First-principles data

When orthorhombic beryllium cadmium zinc sulfide (BeCdZn2S4) (Amm2, #38) is calculated with vdW-DF2, the formation enthalpy is -0.91 eV per atom.

We ran PBEsol on tetragonal intermetallic Ni3In (I4/mmm, #139) and found that its formation enthalpy is -0.06 eV per atom. Experiment gives Ni3In (P63/mmc) a formation enthalpy of -47.1 kJ/mol (at 298 K).

We ran r²SCAN on monoclinic zirconium vanadium carbide (ZrVC) (P21/m, #11) and found that its formation enthalpy is -0.52 eV per atom.

We ran LDA on tetragonal vanadium ruthenium silicide (V5RuSi2) (P-4m2, #115) (remark: doubtful: it includes the strain energy of another functional's geometry) and found that its formation enthalpy is -0.63 eV per atom.

When tetragonal cesium cadmium zirconium oxide (Cs2CdZrO4) (I-4, #82) is calculated with MACE-MPA-0 (machine-learned potential), the formation enthalpy is -2.15 eV per atom.

We ran HSE06 on Sr2AuAs (R3m) (remark: doubtful: it includes the strain energy of another functional's geometry) and found that its formation enthalpy is -0.94 eV per atom.

We ran LAK on orthorhombic Cd2HgSTe2 (Imm2, #44) (remark: doubtful: it includes the strain energy of another functional's geometry) and found that its formation enthalpy is -0.44 eV per atom.

When monoclinic In2S2Te2Y (Cm, #8) is calculated with PET-OMAD-S (machine-learned potential), the formation enthalpy is -0.82 eV per atom.

We ran rVV10 on monoclinic GaSc3SeTe5 (Pm, #6) and found that its formation enthalpy is -0.99 eV per atom.

We ran SCAN on tetragonal intermetallic PtCuGa2 (I-4m2, #119) (remark: doubtful: it includes the strain energy of another functional's geometry) and found that its formation enthalpy is -0.38 eV per atom.

We ran PET-MAD-S 1.6 (machine-learned potential) on trigonal HgMg2SSe2 (P3m1, #156) and found that its formation enthalpy is -1.11 eV per atom.

When monoclinic ordered Sr0.25Ca0.75AuP (C2/m, #12) is calculated with PBEsol, the formation enthalpy is -0.93 eV per atom.

We ran r²SCAN on Y2C (Cmcm) and found that its formation enthalpy is -0.39 eV per atom.

We ran r²SCAN on tetragonal iridium indium germanide (Ir2InGe) (P4/mmm, #123) and found that its formation enthalpy is -0.12 eV per atom.

When BaTiN2 (P4/nmm) is calculated with HSE06, the formation enthalpy is -1.39 eV per atom.

When Na2ScMnSe4 (P2/m) is calculated with PET-OMat-S (machine-learned potential), the formation enthalpy is -1.14 eV per atom.

When orthorhombic manganese iron germanide (MnFe2Ge3) (Cmmm, #65) is calculated with HSE06 (remark: doubtful), the formation enthalpy is 0.02 eV per atom.

When tetragonal ordered HgSn0.5Ge0.5P2 (I-4, #82) is calculated with PBEsol, the formation enthalpy is 0.00 eV per atom.

We ran LAK on tetragonal Cl2HK (I4/mcm, #140) and found that its formation enthalpy is -1.49 eV per atom.

We ran HSE06 on rhombohedral ordered SnPbSe0.5Te1.5 (R3m, #160) (remark: doubtful: it includes the strain energy of another functional's geometry) and found that its formation enthalpy is -0.39 eV per atom.

When TiNiCuAl (P-6m2) is calculated with r²SCAN, the formation enthalpy is -0.43 eV per atom.

When trigonal ordered GaTe0.25S0.75 (P3m1, #156) is calculated with rVV10, the formation enthalpy is -0.59 eV per atom.

We ran mBEEF on monoclinic platinum cobalt silicide (PtCoSi2) (P21, #4) (remark: doubtful: it includes the strain energy of another functional's geometry) and found that its formation enthalpy is -0.41 eV per atom.

When monoclinic Ge2SSbScSe4 (Cm, #8) is calculated with r²SCAN, the formation enthalpy is -0.68 eV per atom.